cubic potassium niobium oxide / GGA-PBE / V/N 13.0 Å³/atom; vs experiment: KNbO3 (P4mm): volume = 12.98 Å³/atom (diffraction)
La2PdNiGa4 (Amm2), -0.5% uniaxial strain along [010] / revPBE / V/N 21.5 Å³/atom